DFT results

[MACE-MPA-0 (machine-learned potential)] wurtzite CdTe (space group P63mc): volume = 37 Å³/atom; vs measured: CdTe (F-43m): volume 34.01 Å³/atom (diffraction)
[SCAN] B2 IrAl, at 7.5 GPa: volume = 13 Å³/atom